[r2SCAN+D3(BJ)] In₂Te₃ (P1) (remark: doubtful): volume per atom = 33.6 A^3/atom; vs experimental value: In2Te3 (F-43m): volume = 35.18 Å³/atom (diffraction)
[r2SCAN] HfNi2Cu (I4/mmm): volume per atom = 13.0 A^3/atom
[OFR2] V4Cr3Ru (Pmmm): volume per atom = 12.3 A^3/atom
[r2SCAN] Y5ScGa2O2 (Amm2): volume per atom = 20.4 A^3/atom
[r2SCAN] Mn₄CaGe₆ (I4̄2m) (remark: doubtful): volume per atom = 16.8 A^3/atom
[HISS] Zn2Hg2SSe3 (Cm): volume per atom = 24.8 A^3/atom
[r2SCAN] SnBa₃Cl₂ (Immm): volume per atom = 38.6 A^3/atom
[PBEsol] Rh₂Cs₂SeS₃ (Cm): volume per atom = 22.3 A^3/atom
[PBEsol] Sr4PSbCl2 (P2/m): volume per atom = 31.3 A^3/atom
[r2SCAN] LaAlPbGe (P3m1): volume per atom = 26.9 A^3/atom
[MACE-MPA-0 (machine-learned potential)] PbZr₂Sr₃O₉ (P3̄m1): volume per atom = 15.1 A^3/atom
[r2SCAN+D3(BJ)+SOC] Bi₅SbS₃Te₆ (Cm): volume per atom = 31.8 A^3/atom
[PET-OMat-S (machine-learned potential)] WTi₂ZrC₄ (C2/m): volume per atom = 10.9 A^3/atom
[SevenNet-l3i5+D3(BJ) (machine-learned potential)] In3Ga2AsNSb3 (P1): volume per atom = 26.2 A^3/atom
[MACE-MPA-0 (machine-learned potential)] GaAl₃Au₄Zr₄ (P4̄3m): volume per atom = 21.2 A^3/atom
[r2SCAN] tetragonal NbGdO₄: volume per atom = 12.8 A^3/atom